## SrPdRhGe2 (P4/nmm), Ge(Rh)^{0}, 30-site supercell, all Δμ = 0 relative to the elemental phases
SG4 results
remark: doubtful: it includes the strain energy of another functional's geometry
energy of formation: 1.29 eV

## vanadyl phosphate (P4/nmm)
DFT (r2SCAN) results
atomic volume: 11.5 Å³ per atom
observed: VPO5 (Pnma): volume 11.87 Å³/atom (diffraction)